BeCo₂Si(110) [Fm3̄m], 7.5-Å-thick slab | PBEsol | density of states within about 0.2 eV of the Fermi level: 0.650 states/eV per atom
HfTiNbN₃(010) [Imm2], 4.4-Å-thick slab | PBE | density of states within about 0.2 eV of the Fermi level: 0.514 states/eV per atom
zinc blende FeN(110), 10.3-Å-thick slab | PBEsol (remark: doubtful) | density of states within about 0.2 eV of the Fermi level: 0.733 states/eV per atom
C54-TiSi₂(100), 3.6-Å-thick slab | WC | density of states within about 0.2 eV of the Fermi level: 0.638 states/eV per atom
HfTiGe₂Si₂ [C2] | PBE | density of states within about 0.2 eV of the Fermi level: 0.351 states/eV per atom
hcp Co [P6₃/mmc] | PBEsol | density of states within about 0.2 eV of the Fermi level: 0.846 states/eV per atom | spin polarisation near the Fermi level: -61.35 % | largest spin moment on one atom: 1.646 μB; vs expt.: ordered moment 1.71 μB (powder, for Co)
ZrTiCS [R3m] | RPBE | density of states within about 0.2 eV of the Fermi level: 0.386 states/eV per atom | mean Fermi velocity: 2.976 10⁵ m/s
4H-NbSe₂ [P6̄m2], two-dimensional structure, 1L nanosheet | LDA | density of states within about 0.2 eV of the Fermi level: 0.927 states/eV per atom
CaMn₂Ge₂ [I4/mmm] | LDA | density of states within about 0.2 eV of the Fermi level: 0.548 states/eV per atom | spin polarisation near the Fermi level: -31.72 % | largest spin moment on one atom: 2.484 μB; vs expt.: ordered moment 2.67 μB (for Mn, 2 K, neutron powder diffraction)
InTe, (001) film, about 9 Å thick | PBE | density of states within about 0.2 eV of the Fermi level: 0.421 states/eV per atom
211 MAX phase Zr₂AlC(112̄0), 8.2-Å-thick slab | PBEsol | density of states within about 0.2 eV of the Fermi level: 0.742 states/eV per atom
TiMn₂Sn(100) [Ama2], 8.8-Å-thick slab | PBEsol (remark: doubtful) | density of states within about 0.2 eV of the Fermi level: 1.045 states/eV per atom | spin polarisation near the Fermi level: -6.20 % | largest spin moment on one atom: 2.345 μB
TiCu(110) [P4/mmm], 9.3-Å-thick slab | LDA | density of states within about 0.2 eV of the Fermi level: 1.399 states/eV per atom
CuAl2-type CrSb₂(101), 10.8-Å-thick slab | PBE | density of states within about 0.2 eV of the Fermi level: 0.764 states/eV per atom | spin polarisation near the Fermi level: 10.75 % | largest spin moment on one atom: 2.715 μB
RuRh [C2/m] | rev-vdW-DF2 | density of states within about 0.2 eV of the Fermi level: 1.155 states/eV per atom | mean Fermi velocity: 4.107 10⁵ m/s
TiB(001) [Pnma], 9.0-Å-thick slab | LDA | density of states within about 0.2 eV of the Fermi level: 0.741 states/eV per atom
MnFe₂Ni₃(110) [Pmmm], 8.1-Å-thick slab | PBEsol (remark: doubtful) | density of states within about 0.2 eV of the Fermi level: 0.959 states/eV per atom
B1 HfC(110), 13.0-Å-thick slab | PBEsol | density of states within about 0.2 eV of the Fermi level: 0.315 states/eV per atom
NbVCO(112̄0) [R3m], 9.1-Å-thick slab | r²SCAN | density of states within about 0.2 eV of the Fermi level: 0.576 states/eV per atom
Co3NiSi2 [P21/m], (010) surface, 3.7 Å film | LDA | density of states within about 0.2 eV of the Fermi level: 1.527 states/eV per atom
KMnFeAs₂(110) [Cmme], 9.7-Å-thick slab | PBEsol | density of states within about 0.2 eV of the Fermi level: 0.677 states/eV per atom | spin polarisation near the Fermi level: -38.96 % | largest spin moment on one atom: 2.789 μB
Sc₄CdPb(112̄0) [P6̄m2], 7.5-Å-thick slab | PBE | density of states within about 0.2 eV of the Fermi level: 1.591 states/eV per atom
Si3C2Ge [Imm2] | RPBE+D3 | density of states within about 0.2 eV of the Fermi level: 0.135 states/eV per atom
NiSiAs [F-43m] | r²SCAN | density of states within about 0.2 eV of the Fermi level: 0.516 states/eV per atom | mean Fermi velocity: 6.292 10⁵ m/s